Relaxed structures from a DFT study of BP (F-43m) with C on 1.56% of the B sites (6.7×10²⁰ cm⁻³); periodic array of neutral dopants, at the undoped r2SCAN lattice

They can include metastable forms, forms that only their symmetry keeps from distorting, and reference structures, such as a clean host or a free molecule. Many lattices were held, and may come from another functional.

A doped cell (63 B, 1 C and 64 P atoms), relaxed in r2SCAN on the undoped crystal's lattice:
128
Lattice="0 9.0723 9.0723 9.0723 0 9.0723 9.0723 9.0723 0" pbc="T T T"
C 0 0 0
P 1.12 1.12 1.12
P 3.396 3.396 1.137
P 5.676 5.676 1.137
P 7.952 7.952 1.12
P 3.396 1.137 3.396
P 1.137 3.396 3.396
P 5.67 3.402 3.402
P 3.402 5.67 3.402
P 7.936 5.676 3.396
P 5.676 7.936 3.396
P 10.208 7.936 3.404
P 7.936 10.208 3.404
B 4.536 4.536 4.536
B 6.806 6.806 4.535
B 9.072 9.072 4.536
B 11.339 11.339 4.535
P 5.676 1.137 5.676
P 3.402 3.402 5.67
P 7.936 3.396 5.676
P 1.137 5.676 5.676
P 5.67 5.67 5.67
P 10.207 5.671 5.671
P 3.396 7.936 5.676
P 7.938 7.938 5.671
P 12.474 7.938 5.671
P 5.671 10.207 5.671
P 10.207 10.207 5.671
P 7.938 12.474 5.671
B 6.806 4.535 6.806
B 4.535 6.806 6.806
B 9.073 6.804 6.804
B 6.804 9.073 6.804
B 11.34 9.072 6.804
B 9.072 11.34 6.804
B 13.609 11.339 6.806
B 11.339 13.609 6.806
P 5.676 3.396 7.936
P 10.208 3.404 7.936
P 3.396 5.676 7.936
P 7.938 5.671 7.938
P 12.474 5.671 7.938
P 5.671 7.938 7.938
P 10.206 7.938 7.938
P 14.74 7.936 7.936
P 3.404 10.208 7.936
P 7.938 10.206 7.938
P 12.474 10.207 7.938
P 5.671 12.474 7.938
P 10.207 12.474 7.938
P 7.936 14.74 7.936
P 7.952 1.12 7.952
P 1.12 7.952 7.952
B 9.072 4.536 9.072
B 6.804 6.804 9.073
B 11.34 6.804 9.072
B 4.536 9.072 9.072
B 9.072 9.072 9.072
B 13.609 9.072 9.072
B 6.804 11.34 9.072
B 11.34 11.34 9.073
B 15.888 11.329 9.084
B 9.072 13.609 9.072
B 13.609 13.609 9.076
B 11.329 15.888 9.084
P 7.936 3.404 10.208
P 5.671 5.671 10.207
P 10.207 5.671 10.207
P 3.404 7.936 10.208
P 7.938 7.938 10.206
P 12.474 7.938 10.207
P 5.671 10.207 10.207
P 10.206 10.206 10.206
P 14.74 10.208 10.208
P 7.938 12.474 10.207
P 12.474 12.474 10.207
P 10.208 14.74 10.208
B 11.339 4.535 11.339
B 9.072 6.804 11.34
B 13.609 6.806 11.339
B 6.804 9.072 11.34
B 11.34 9.073 11.34
B 15.888 9.084 11.329
B 4.535 11.339 11.339
B 9.073 11.34 11.34
B 13.608 11.342 11.342
B 18.133 11.329 11.329
B 6.806 13.609 11.339
B 11.342 13.608 11.342
B 15.875 13.609 11.342
B 9.084 15.888 11.329
B 13.609 15.875 11.342
B 11.329 18.133 11.329
P 7.938 5.671 12.474
P 5.671 7.938 12.474
P 10.207 7.938 12.474
P 7.938 10.207 12.474
P 12.474 10.207 12.474
P 10.207 12.474 12.474
P 14.742 12.475 12.475
P 12.475 14.742 12.475
B 11.339 6.806 13.609
B 9.072 9.072 13.609
B 13.609 9.076 13.609
B 6.806 11.339 13.609
B 11.342 11.342 13.608
B 15.875 11.342 13.609
B 9.076 13.609 13.609
B 13.609 13.609 13.609
B 18.141 13.609 13.609
B 11.342 15.875 13.609
B 15.875 15.875 13.608
B 13.609 18.141 13.609
P 7.936 7.936 14.74
P 10.208 10.208 14.74
P 12.475 12.475 14.742
P 14.742 14.742 14.742
B 11.329 9.084 15.888
B 9.084 11.329 15.888
B 13.609 11.342 15.875
B 11.342 13.609 15.875
B 15.875 13.608 15.875
B 13.608 15.875 15.875
B 18.133 15.888 15.888
B 15.888 18.133 15.888
B 11.329 11.329 18.133
B 13.609 13.609 18.141
B 15.888 15.888 18.133
